Computed values

| Formula | Space group | observed | Functional | V/N [Å3/atom] |
|---|---|---|---|---|
| monoclinic HfZr5CN5 | Cm, no. 8 | - | r²SCAN | 12.1 |
| monoclinic Ag2In2SeS3 | C2, no. 5 | - | SevenNet-0 (machine-learned potential) | 26.2 |
| thortveitite-type Mg2As2O7 | C2/m | volume = 11.77 Å³/atom (diffraction) | PBE | 12.4 |
| tetragonal Hf2Zr2SiGe3O16 | P-4m2, no. 115 | - | SevenNet-0 (machine-learned potential) | 11.8 |
| cubic Fe7Pd | Im-3m, no. 229 | - | PET-OMat-S (machine-learned potential) | 12.3 |
| orthorhombic MoW2VS8 | Pmm2, no. 25 | - | PBE+D3(BJ) | 17.1 |
| Cu | Fm-3m | volume = 11.50 Å³/atom (diffraction) | PBEsol | 11.4 |
| cubic diamond (C) | - | volume = 5.67 Å³/atom (313 K, diffraction) | Tersoff (force field) | 5.7 |
| ZrPtSi | Pnma | volume = 16.17 Å³/atom (295 K, diffraction) | MACE-MPA-0 (machine-learned potential) | 16.6 |
| YCuAs2 | P4/nmm | volume = 18.67 Å³/atom (293 K, diffraction) | r²SCAN | 18.7 |
| orthorhombic Co4Pt2TiNiAl8 | Imm2, no. 44 | - | PBE | 13.1 |
| orthorhombic LiAu3 | Fmmm, no. 69 | LiAu3 (Pm-3m): volume = 15.68 Å³/atom (diffraction) | LDA | 15.6 |
| orthorhombic GaAl2P2N | Imm2, no. 44 | - | PET-OMAD-S (machine-learned potential) | 16.7 |
| rhombohedral MnBi2S2Te2 | R3m, no. 160 | - | rev-vdW-DF2 | 27.1 |
| tetragonal CaMgF4 | P4/mmm, no. 123 | - | PW91 | 12.0 |
| orthorhombic NiSi | Pnma, no. 62 | volume = 12.10 Å³/atom (diffraction) | MACE-MPA-0 (machine-learned potential) | 12.1 |
| monoclinic Na4SiGeO6 | Cm, no. 8 | - | SevenNet-l3i5 (machine-learned potential) | 13.9 |
| AlN | F-43m | AlN (P63mc): volume = 10.43 Å³/atom (diffraction) | PBE | 10.7 |
| ZrTiO4 | Pmn21 | - | PBEsol | 18.8 |
| tetragonal Ag2InGaTe4 | I-4, no. 82 | - | SevenNet-l3i5 (machine-learned potential) | 33.4 |
| trigonal GeSi5 | P3m1, no. 156 | - | PBEsol | 20.6 |
| monoclinic ordered CdS0.6Se0.4 | Cm, no. 8 | - | PBE | 27.4 |
| NaAg3C2O6 | P-3m1 | - | MACE-MPA-0+D3(BJ) (machine-learned potential) | 13.6 |
| rhombohedral In5P2AsSb2 | R3m, no. 160 | - | MACE-MPA-0+D3(BJ) (machine-learned potential) | 29.8 |